{"formula": "Na2O5PbSr2", "sg": "P-1, #2", "xc": "r2SCAN meta-GGA", "computed band gap [eV]": 2.0}
{"formula": "SrLaCdH", "sg": "P4/nmm", "xc": "rev-vdW-DF2", "computed band gap [eV]": 0.0}
{"formula": "GeK2O4Zn", "sg": "I-4, #82", "xc": "HSE06 hybrid DFT", "computed band gap [eV]": 4.7}
{"formula": "HfO3Pb", "sg": "Ima2, #46", "xc": "DD-r²SCANH with spin-orbit coupling", "computed band gap [eV]": 4.2, "lab value": "HfO3Pb (perovskite, Pbam): band gap = 3.4 eV (optical measurement)"}
{"formula": "Al3Sb3Se2Zn2", "sg": "R3m, #160", "xc": "HSE06 hybrid DFT", "computed band gap [eV]": 0.9}
{"formula": "HLuO2", "sg": "P21/m, #11", "xc": "HSE06 hybrid DFT", "computed band gap [eV]": 5.6}
{"formula": "F3La", "sg": "P63/mmc, #194", "xc": "DD-r²SCANH with spin-orbit coupling", "computed band gap [eV]": 12.1, "lab value": "F3La (P-3c1): band gap = 10.0 eV (approximate value)"}
{"formula": "Ga6Ge2S3Si", "sg": "P3m1, #156", "xc": "HSE06 hybrid DFT", "computed band gap [eV]": 0.0}